Ga3Lu5 [P6_3/mcm], (10-12)-oriented surface / r²SCAN / work function: 3.70 eV
In2S3 [I41/amd] / the study of doping limits (r2SCAN, against HSE06's band edges) / n-type doping limit below the conduction-band bottom: -0.45 eV / p-type doping limit above the valence-band top: 1.07 eV / higher doping limit: 1.07 eV
CdDyCsSe3 [Cmcm] / r2SCAN+rVV10 / density: 5.77 g/cm³ / energy above competing phases: -6 meV/atom [measured: density = 5.755 g/cm³ (orthorhombic, 153 K, X-ray density)]
Mg3BN3 [P6_3/mmc] / r2SCANh / volume: 12.3 Å³ per atom [measured: volume = 12.46 Å³/atom (diffraction)]
GaTiCu2 [Fm-3m] / r²SCAN / density: 7.67 g/cm³ / energy above competing phases: 20 meV/atom / cohesive energy: 4.09 eV/atom / states at Fermi level: 0.39 per eV per atom
ordered FeGe0.5Si0.5 [P4/mmm], Co in an interstitial position / r²SCAN / volume that one added Co atom takes up: 56.5 Å³ / change of the cell's net moment with one Co atom added: 0.48 μB
Ca2NI [P63/mmc] / HSE / volume: 22.7 Å³ per atom
Ca3Y [P4/nmm] / r2SCAN+rVV10 / energy of formation: 0.04 eV per atom
Ca2PN3 [Cmce] / HSE / calculated band gap: 3.89 eV
Sn2Sr5As6 [Pbam], (110)-oriented surface / r²SCAN / surface energy: 0.67 J/m²
ZrBa3O5 [I4/mcm] / r2SCAN+rVV10 / bulk modulus: 70 GPa
Bi8Se9 [R-3m] / r2SCAN+D4 / net moment: 0.00 μB per atom
TiV2C2 [Immm] / r²SCAN / mean linear thermal expansion at 300 K in the full quasi-harmonic approximation by r2SCAN: 5.0 10⁻⁶/K / share of the positive part of the expansion at 300 K that modes with a negative Grüneisen parameter cancel, by r2SCAN: 0.00 %
KC3O4N3 [C2/c] / r2SCAN+rVV10 / density: 2.03 g/cm³ / energy above competing phases: 483 meV/atom / cohesive energy: 5.08 eV/atom
RuTi7Ni16O32 [P-43m] / HSE / energy of formation: -2.09 eV per atom
MoO5P [P4/n] / r2SCAN+U+rVV10 (remark: the magnetic order is undecided) / net moment: 0.14 μB per atom
beta-VTeO4 [P21/c] / HSE (remark: the magnetic order is undecided) / largest atomic moment: 0.69 μB / magnetisation: 0.14 T / lead of parallel spins over the best other order: 0.0 meV per magnetic atom
B2 MgLi [Pm-3m] / r²SCAN / volume: 20.2 Å³ per atom
MgZrN2 [I41/amd] / r²SCAN / shear modulus: 143 GPa / Young's modulus: 345 GPa
Ti5Ga2N3 [R-3m], (01-12)-oriented surface / r²SCAN / work function: 3.68 eV
Al2CuLiTe4 [I-4] / r²SCAN / density: 4.63 g/cm³ / energy above competing phases: 10 meV/atom / cohesive energy: 3.35 eV/atom
CuBiS [Pnma] / r²SCAN / energy of the cheapest swap of two unlike atoms: 0.96 eV
Ru3PdAl4 [Pmmm] / r²SCAN / net moment: 0.00 μB per atom
Nb2PtS7 [C2/m] / r2SCAN+D4 / energy of formation: -0.85 eV per atom
monoclinic AlNbO4 [C2/m], (001) surface / G0W0 from r2SCAN, with the vacuum from r2SCAN / electron affinity by G0W0 at the most stable face: 2.90 eV / ionisation energy by G0W0 at the most stable face: 8.83 eV
CuPt-ordered GaAlAs2 [R3m] / the study of doping limits (r2SCAN+rVV10, against HSE06's band edges) / n-type doping limit below the conduction-band bottom: -0.26 eV / p-type doping limit above the valence-band top: -0.53 eV
(CS2)(S12) [R-3m], (02-21) surface / r2SCAN+rVV10 / surface energy: 0.16 J/m²
Sb2OF8 [P2/c] / r2SCAN+rVV10 / volume: 13.7 Å³ per atom
MoInO4 [Cmmm] / r2SCAN+U (remark: the magnetic order is undecided) / largest atomic moment: 0.56 μB / magnetisation: 0.16 T / lead of parallel spins over the best other order: 0.0 meV per magnetic atom
BiSc3Nb4(PO4)8(SO4)4 [P1] / r2SCANh / net moment: 0.00 μB per atom
Rh5Si3 [Pbam] / GGA-PBEsol / net moment: 0.00 μB per atom
Ga5P3Te3 [Pmm2] / HSE / net moment: 0.00 μB per atom